First-principles data

NiAuSn8 (space group C222) was studied in LAK (remark: doubtful: it includes the strain energy of another functional's geometry), where its energy of formation equals 0.21 eV/atom.

SnWN2Se2 (space group P4mm) was studied in PBE+D3(BJ), where its density of states within about 0.2 eV of the Fermi level equals 0.410 states/eV per atom.

Within rigid-ion Morse (force field), MgNiO2 (space group R-3m) (-1.2% biaxial strain in the (0001) plane) is found to have a volume of 9.2 Å³/atom.

Experiment gives PbS (Fm-3m) a volume of 26.15 Å³/atom (diffraction). galena (PbS) (space group Fm-3m) was studied in MACE-MPA-0 (machine-learned potential), where its volume equals 27.3 Å³/atom.

MgO (space group F-43m) was studied in PBEsol, where its birefringence (extraordinary less ordinary index) equals 0.000.

WMoO6 (space group P4/n) (+2% uniaxial strain along [100]) was studied in PBEsol, where its mean electron mass equals 0.24 m_e.

Within r2SCAN+rVV10, ZrPbS (space group P4/nmm) (-1.5% biaxial strain in the (001) plane) (remark: doubtful: it includes the strain energy of another functional's geometry) is found to have an energy relative to the unstrained cell of 12.64 meV/atom.

Within revPBE, NbZrSi2O8 (space group Amm2) (at 1.5 GPa) (remark: doubtful) is found to have a density of states within about 0.4 eV of the Fermi level of 0.322 states/eV per atom.